Computed values

According to r2SCAN, MnFe2Sn3 in Cmmm has a volume of 19 Å^3/atom.
At the r2SCAN level, YCo2Si in Cmcm shows a volume of 15 Å^3/atom.
At the r2SCAN level, Eu2OsH6 in Fm-3m shows a volume of 12 Å^3/atom.
At the r2SCAN level, Y4Ni3C5 in C2/m shows a volume of 15 Å^3/atom.
According to r2SCAN, Fe3Co3Si2 in R3m has a volume of 11 Å^3/atom.
According to r2SCAN, Rb2TeBr6 in I4/m has a volume of 36 Å^3/atom.
At the r2SCAN level, FeRh6B3 in Cmc21 shows a volume of 11 Å^3/atom.
According to r2SCAN, HfZrN in P3m1 (spin polarization neglected) has a volume of 16 Å^3/atom.
At the revTPSS level, AuCd-type MoPt shows a volume of 15 Å^3/atom.
At the r2SCAN level, YMn2GeSi in I4mm shows a volume of 17 Å^3/atom.
At the r2SCAN level, Co3Ni in P63/mmc shows a volume of 11 Å^3/atom.
At the r²SCAN+rVV10 level, KLi2(OH)3 in Cmcm shows a volume of 10 Å^3/atom.
At the r2SCAN level, Ba2LaRuO6 in C2/m shows a volume of 16 Å^3/atom. Experimentally, Ba2LaRuO6 (P-1) has a volume of 15.59 Å³/atom (diffraction).
At the r²SCAN+rVV10 level, Ca3Bi2O in Cmcm shows a volume of 26 Å^3/atom.
According to r2SCAN, Ba5V5O14 in P-3m1 has a volume of 14 Å^3/atom.
At the r²SCAN+U level, Mg3Ni3MnO8 in R-3m shows a volume of 10 Å^3/atom.